DFT results

BiCd2O6As (space group Cmc21, No. 36); r2SCAN; electronic part of the relative permittivity (ε_el): 4.14; ionic permittivity: 10.7; index of refraction: 2.04; birefringence magnitude: 0.124; normal-incidence reflectance below the band gap: 0.116; electronic contribution to the polarizability: 17.3 Å³ per formula unit
Ba2SeO5 (space group I4mm, No. 107); r2SCAN; electronic part of the relative permittivity (ε_el): 3.18; ionic permittivity: 7.23; index of refraction: 1.78; birefringence magnitude: 0.056; normal-incidence reflectance below the band gap: 0.079; electronic contribution to the polarizability: 13.8 Å³ per formula unit
NiCaP2O7 (space group P-1, No. 2); r2SCAN+U and HSE06; electronic part of the relative permittivity (ε_el): 2.87; ionic permittivity: 5.38; index of refraction: 1.69; birefringence magnitude: 0.024; normal-incidence reflectance below the band gap: 0.066; electronic contribution to the polarizability: 11.4 Å³ per formula unit
Sn2SeS3 (space group P-1, No. 2); r2SCAN and r2SCAN+rVV10; electronic part of the relative permittivity (ε_el): 6.82; ionic permittivity: 6.39; index of refraction: 2.61; birefringence magnitude: 0.545; normal-incidence reflectance below the band gap: 0.199; electronic contribution to the polarizability: 22.9 Å³ per formula unit
ZnSrAsF (space group P4/nmm, No. 129); r2SCAN; electronic part of the relative permittivity (ε_el): 6.84; ionic permittivity: 8.90; index of refraction: 2.62; birefringence magnitude: 0.675; normal-incidence reflectance below the band gap: 0.200; electronic contribution to the polarizability: 12.1 Å³ per formula unit
beta-TiBr3 (space group P63/mcm, No. 193); HSE06; electronic part of the relative permittivity (ε_el): 4.05; index of refraction: 2.01; birefringence magnitude: 0.354; normal-incidence reflectance below the band gap: 0.113; electronic contribution to the polarizability: 14.0 Å³ per formula unit
3R-MoSe2; r2SCAN and r2SCAN+rVV10; electronic part of the relative permittivity (ε_el): 13.0; ionic permittivity: 0.30; index of refraction: 3.61; birefringence magnitude: 1.388; normal-incidence reflectance below the band gap: 0.320; electronic contribution to the polarizability: 11.8 Å³ per formula unit; vs measured: MoSe2 (2H, P63/mmc): electronic permittivity = 17.1 (in the basal plane, infrared reflectivity), refractive index = 4.8 (at 630 nm, Kramers-Kronig reflectivity); MoSe2 (layered, uniaxial, P63/mmc): size of the birefringence = 1.44 (at 1550 nm, optically negative, spectroscopic ellipsometry)
BaZr(PO4)2 (space group P-3m1); HSE06; electronic part of the relative permittivity (ε_el): 2.80; index of refraction: 1.67; birefringence magnitude: 0.000; normal-incidence reflectance below the band gap: 0.064; electronic contribution to the polarizability: 16.3 Å³ per formula unit